Computed values

According to DFT-PBE, ZnGeN2 [R3m] has an incompressibility of 145 GPa.

At the EAM (force field) level, CoCu [Pmmn] shows an incompressibility of 135 GPa.

At the rigid-ion Morse (force field) level, cassiterite (SnO2) (pressure: 5 GPa) shows an incompressibility of 237 GPa. As measured, SnO2 (P42/mnm) at ambient pressure has a bulk modulus of 205 GPa.

At the DFT-PBEsol level, CaZnO2 [P3m1] shows an incompressibility of 100 GPa.

According to DFT-PBE, Sc2AlGaN4 [P-1] (P-1 ordered phase, 80% dissimilar pairs) has an incompressibility of 201 GPa.

At the SevenNet-l3i5 (machine-learned potential) level, Pt2NiSi6 [Immm] shows an incompressibility of 156 GPa.

According to PET-OMat-S (machine-learned potential), PtPd2NiGe4 [Pm] has an incompressibility of 127 GPa.

According to DFT-PBE, wurtzite HgTe has an incompressibility of 34 GPa. Measurements on HgTe (zincblende, F-43m) find a bulk modulus of 47.5 GPa (low-temperature limit).

According to PET-OMat-S (machine-learned potential), HfCrN2 [P3m1] has an incompressibility of 131 GPa.

At the rigid-ion Morse (force field) level, Ba3Sn2O7 [I4/mmm] shows an incompressibility of 117 GPa.

At the PET-OMAD-S (machine-learned potential) level, BaSi2 [P6/mmm] shows an incompressibility of 50 GPa. Measurements on BaSi2 (Pnma) find a bulk modulus of 27.9 GPa.

According to WC, InBi [P4/nmm] has an incompressibility of 40 GPa.